First-principles data

With r2SCAN, we obtain for Lu2Ni14As3 in R-3m a computed band gap of 0.00 eV.
Calculations on EuCuScS3 in Cmcm, orthorhombic with r²SCAN+rVV10 yield a computed band gap of 0.12 eV. As measured, it has a band gap of 1.63 eV (powder, diffuse reflectance).
With r²SCAN+rVV10, we obtain for Ag3Au5S4 in P1 a computed band gap of 0.90 eV.
With r²SCAN+rVV10, we obtain for Cs2CrI4 in P21/m, monoclinic a computed band gap of 0.41 eV.
Calculations on arsenopyrite-type CoSb2 with HSE06 yield a computed band gap of 0.00 eV. In the lab, it shows a band gap of 0.17 eV (thermal gap).
With HSE06, we obtain for Bi2OS2 in P4/nmm a computed band gap of 1.28 eV. Experimentally, Bi2OS2 (P4/nmm) has an optical gap of 0.99 eV (from a Tauc plot that assumes a direct transition, at an unstated temperature, by diffuse reflectance, on a powder).
Calculations on LiBO2 in P21, monoclinic with HSE06 yield a computed band gap of 7.15 eV. In experiments on LiBO2 (P21/c), the optical gap is 7.56 eV (vacuum-UV transmission cutoff).
With r²SCAN+U, we obtain for CaVSiO4 in Imma a computed band gap of 2.41 eV.
Calculations on Na7Re2N7 in P1 with HSE06 yield a computed band gap of 2.89 eV.
Calculations on BiSeI in P3m1, trigonal with HSE06+D3 yield a computed band gap of 1.93 eV. When BiSeI (Pnma) is measured, the band gap is 1.3 eV (experimental value quoted from Springer Materials).
Calculations on SrCuScSe3 in Cmcm, orthorhombic with r2SCAN yield a computed band gap of 0.94 eV.
With HSE06, we obtain for orthorhombic AgTaO3 a computed band gap of 3.29 eV.